{"formula": "orthorhombic SiS2", "sg": "Ibam", "case": "P = 2 GPa", "xc": "PBE+D3(BJ)", "mean atomic volume [A^3/atom]": 21.3, "observed": "SiS2 (Ibam) at ambient pressure: volume 24.65 Å³/atom (diffraction)"}
{"formula": "NbTa2TiC4", "sg": "P2/m", "xc": "MACE-MPA-0 (machine-learned potential)", "mean atomic volume [A^3/atom]": 11.0}